Simulation summary

We ran r2SCAN on SrIr3Ga2 (P6/mmm) and found that its mean atomic volume is 17.7 Å³ per atom.

We ran r2SCAN on RuPt<sub>2</sub>Al<sub>3</sub> (P4/mmm) and found that its mean atomic volume is 13.9 Å³ per atom.

When NiPtCuGa (F-43m) is calculated with r2SCAN, the mean atomic volume is 12.8 Å³ per atom.

We ran r2SCAN on TlBi<sub>2</sub>NbO<sub>6</sub> (R3) and found that its mean atomic volume is 17.4 Å³ per atom.

We ran r2SCAN+rVV10 on CsLi<sub>2</sub>Cu<sub>2</sub>Br<sub>6</sub> (P-1) and found that its mean atomic volume is 26.5 Å³ per atom.

When barium manganate(VI) (BaMnO<sub>4</sub>) (P2<sub>1</sub>2<sub>1</sub>2<sub>1</sub>) is calculated with r2SCAN+U, the mean atomic volume is 15.2 Å³ per atom. When BaMnO4 (Pnma) is measured, the volume is 15.10 Å³/atom (diffraction).

We ran r2SCAN on SrRuPdGe<sub>2</sub> (I-4m2) and found that its mean atomic volume is 19.4 Å³ per atom.

When Mg<sub>3</sub>Al<sub>2</sub> (Cmmm) is calculated with r2SCAN, the mean atomic volume is 20.1 Å³ per atom.

When Hf<sub>2</sub>Co<sub>3</sub>Cu<sub>4</sub> (Fmmm) is calculated with r2SCAN, the mean atomic volume is 13.2 Å³ per atom.

We ran r2SCAN+U on KZn2NpCl8 (R-3) and found that its mean atomic volume is 28.0 Å³ per atom.

We ran r2SCAN+rVV10 on NaBiCd<sub>2</sub>Cl<sub>8</sub> (P2/m) and found that its mean atomic volume is 25.8 Å³ per atom.

We ran r2SCAN on CaNi3ZnAl (P2/m) and found that its mean atomic volume is 14.7 Å³ per atom.

When La<sub>8</sub>Ir<sub>3</sub> (R-3) is calculated with r2SCAN, the mean atomic volume is 33.2 Å³ per atom.

When PaPuCl<sub>5</sub> (P2<sub>1</sub>/m) is calculated with r2SCAN+rVV10, the mean atomic volume is 25.9 Å³ per atom.

We ran r2SCAN on BaRhSn (C2/m) and found that its mean atomic volume is 28.5 Å³ per atom.

We ran r2SCAN+U on MgMnVO<sub>4</sub> (C222<sub>1</sub>) and found that its mean atomic volume is 10.9 Å³ per atom.

When Co<sub>2</sub>ScSnO<sub>6</sub> (R3) is calculated with r2SCAN+U, the mean atomic volume is 10.7 Å³ per atom.

When Mg2V(PO4)(P2O7) (P21/c) is calculated with r2SCAN+U, the mean atomic volume is 11.5 Å³ per atom.

We ran r2SCAN on AgAuSn<sub>2</sub> (P2<sub>1</sub>/m) and found that its mean atomic volume is 22.3 Å³ per atom.

We ran r2SCAN on LaCuSi2 (Cmcm) and found that its mean atomic volume is 18.7 Å³ per atom.

We ran r2SCAN+rVV10 on Rb<sub>2</sub>Ag<sub>3</sub>Cl<sub>5</sub> (C2/m) and found that its mean atomic volume is 25.8 Å³ per atom.

When Nb<sub>5</sub>Fe<sub>4</sub>P<sub>4</sub> (I4/m) is calculated with r2SCAN, the mean atomic volume is 13.7 Å³ per atom.

We ran r2SCAN on CaTiPt2Zn (I-4m2) and found that its mean atomic volume is 19.1 Å³ per atom.

We ran r2SCAN on Sr2InNbO6 (P21/c) and found that its mean atomic volume is 13.4 Å³ per atom. As measured, it has a volume of 13.36 Å³/atom (diffraction).

When IrPtZn<sub>5</sub> (P4/mmm) is calculated with r2SCAN, the mean atomic volume is 15.2 Å³ per atom.

We ran r2SCAN on Y<sub>2</sub>Zr<sub>5</sub>Ir<sub>3</sub> (Cmc2<sub>1</sub>) and found that its mean atomic volume is 21.9 Å³ per atom.

We ran r2SCAN on ScTi<sub>2</sub>Pd<sub>2</sub>In<sub>3</sub> (Amm2) and found that its mean atomic volume is 18.8 Å³ per atom.

We ran r2SCAN on Ce9Ni26P12 (P-6m2) and found that its mean atomic volume is 14.3 Å³ per atom. In the lab, Ce9Ni26P12 (P-6m2) shows a volume of 15.21 Å³/atom (diffraction).

We ran r2SCAN+rVV10 on URb₆S₆ (R3̄, no. 148) and found that its mean atomic volume is 29.9 Å³ per atom.

When V<sub>5</sub>Cr<sub>4</sub>Ni (P4/mmm) is calculated with r2SCAN, the mean atomic volume is 12.6 Å³ per atom.

We ran r2SCAN+rVV10 on GdRb₃Br₂Cl₄ (C2, no. 5) and found that its mean atomic volume is 39.6 Å³ per atom.

We ran r2SCAN+rVV10 on Ba<sub>2</sub>Rh (P-3m1) and found that its mean atomic volume is 41.5 Å³ per atom.